First-principles data

crystal  space group  case  method  remark  result  experimental value
Pt₂Ni₃Ge₄  P3m1, No. 156  -  r²SCAN  -  formation energy per atom -0.30 eV per atom  -
bromoform (CHBr3)  P63  -  MVS  -  calculated lowest direct bandgap 4.174 eV  -
MoPt₁₂  Im3̄, No. 204  -  PBEsol  -  mean atomic volume 15.5 Å³/atom  -
RbKBrI  P4/mmm  -  LDA  -  bulk elastic modulus 17 GPa  -
HfRu₂Cu  P4/mmm, No. 123  under 8 GPa pressure  HSE06  -  calculated band gap Eg 0.00 eV  -
SrBiFeSnO6  R3  -  PET-OMat-S (machine-learned potential)  not the ground state  mean atomic volume 13.4 Å³/atom  -
orthorhombic MnCoSi  -  +1% uniaxial strain parallel to [010]  PBEsol  -  electronic density of states near the Fermi level (within about 0.4 eV) 0.719 states/eV per atom; spin polarization near the Fermi level -20.69 %; largest atomic spin magnetic moment 2.751 μ_B; E_strain 0.588 meV atom⁻¹; tension-positive uniaxial stress 1.942 GPa  unstrained MnCoSi (Pnma): ordered moment 2.2 μB (for Mn, roughly, in the non-collinear state)
Mg₂NiAl  P6₃/mmc, No. 194  +1.5% uniaxial strain parallel to [11̄00]  r²SCAN  -  mean atomic volume 16.7 Å³/atom  -
A15 V₃Pd  -  sheared by +1.12% between the [001] and [110] axes  PET-OMAD-S (machine-learned potential)  -  E_strain 0.378 meV atom⁻¹; shear component of the stress tensor 0.820 GPa  -
B19 VPt  -  under 2.5 GPa pressure  r²SCAN  -  electronic density of states near the Fermi level (within about 0.2 eV) 0.954 states/eV per atom; mean carrier speed at the Fermi energy 3.292 10⁵ m/s  -
YSc₄Ir₅  P4/mmm, No. 123  (001) in-plane biaxial strain of +2.4%  r²SCAN  -  ρ 11.56 g/cm³; nearest-neighbor distance averaged over all atoms 2.816 Å  -
TiPd₂Ag₄  C2/m, No. 12  -0.5% uniaxial strain parallel to [010]  OFR2  -  electronic density of states near the Fermi level (within about 0.2 eV) 0.464 states/eV per atom  -
AuAsTe  C2/c, No. 15  -  PET-OMAD-S (machine-learned potential)  doubtful: it relaxed to a cell whose proportions differ from the given one's by over 8%  lowest optical phonon frequency at Γ (imaginary shown as negative) 38.20 cm⁻¹  -
V₂Ru₄ZnSi  P4/nmm, No. 129  -  r²SCAN  -  mean atomic volume 13.1 Å³/atom  -
Co₂Pd₂Cu  I4mm, No. 107  -  LDA  doubtful  E_MAE (easy axis > 0) -0.079 meV atom⁻¹; MCA energy density (+ easy axis, − easy plane) -1.059 MJ/m³  -
K₂CaBr₄  I4/mmm, No. 139  -  PBEsol  -  mean atomic volume 36.5 Å³/atom  -
BeHg₄Te₅  I4̄, No. 82  -  r²SCAN  -  mean atomic volume 32.4 Å³/atom  -
Mo3Au5  Pmm2  -  r²SCAN  -  electronic density of states near the Fermi level (within about 0.2 eV) 0.448 states/eV per atom  -
CrNi2Al3  P4/mmm  -2% biaxial strain in the (001) plane  r²SCAN  not the ground state  a 2.830 Å; lattice parameter c 9.242 Å; ρ 5.615 g/cm³; nearest-neighbor distance averaged over all atoms 2.501 Å; shortest Cr–neighbor distance in the first coordination shell 2.629 Å; distance from chromium to the furthest atom in its first coordination sphere 3.166 Å  -
SrFeCr₂O₈  P3̄m1, No. 164  -  PET-OMat-S (machine-learned potential)  -  lowest optical phonon frequency at Γ (imaginary shown as negative) -28.84 cm⁻¹  -
In₃BP₄  R3̄m, No. 166  under 6 GPa pressure  PBEsol  -  electronic density of states near the Fermi level (within about 0.2 eV) 0.396 states/eV per atom  -
V₂Pt₆B  Fm3̄m, No. 225  -  r²SCAN  -  mean atomic volume 14.5 Å³/atom  -
ordered BiSn₀.₅Ge₀.₅SbTe₄  Pm, No. 6  -  rev-vdW-DF2  doubtful: the gap is so narrow that the bands may be inverted  electron effective mass 0.12 m_e  -
HfSnMnN  Cmcm, No. 63  -  PBEsol  -  calculated band gap Eg 0.00 eV  -